SevenNet-0+D3(BJ) (machine-learned potential) run on ordered Hf0.25Zr0.75S0.5Se1.5 (space group #6), -1.5% uniaxial strain along [010] finished: mean atomic volume = 23.4 Å^3/atom
PBE run on antimony(III,V) oxide (space group #225), at 16 GPa finished: mean atomic volume = 11.9 Å^3/atom [expt.: SbO2 (Pna21) at ambient pressure: volume = 12.81 Å³/atom (diffraction)]
PBEsol run on HfW4C5 (space group P-6m2) finished: mean atomic volume = 10.7 Å^3/atom
r2SCAN run on copper antimony disulphide (space group #160), at 2 GPa finished: mean atomic volume = 21.1 Å^3/atom [expt.: CuSbS2 (Pnma) at ambient pressure: volume = 20.69 Å³/atom (diffraction)]
RPBE run on kesterite-type copper manganese tin sulfide finished: mean atomic volume = 21.9 Å^3/atom
r2SCAN run on SnP3 (space group R-3m), at 2 GPa finished: mean atomic volume = 20.4 Å^3/atom [expt.: SnP3 (R-3m) at ambient pressure: volume = 20.65 Å³/atom (diffraction)]
optB88-vdW run on AlGaN2 (space group R-3m) finished: mean atomic volume = 9.1 Å^3/atom
PET-OMAD-S (machine-learned potential) run on GaScInN3 (space group #44) finished: mean atomic volume = 11.1 Å^3/atom
PBE run on ordered In0.5Ga0.5As0.5Sb0.5 (space group #25) finished: mean atomic volume = 30.1 Å^3/atom
MACE-MPA-0 (machine-learned potential) run on LaYSc2O6 (space group P-3m1) finished: mean atomic volume = 14.5 Å^3/atom
PBE run on hexagonal ferrous selenide, -1.5% biaxial strain in the (0001) plane finished: mean atomic volume = 15.6 Å^3/atom [expt.: unstrained FeSe (P63/mmc): volume = 17.06 Å³/atom (diffraction)]
rev-vdW-DF2 run on GeSn2C3 (space group #156), at 2 GPa finished: mean atomic volume = 14.9 Å^3/atom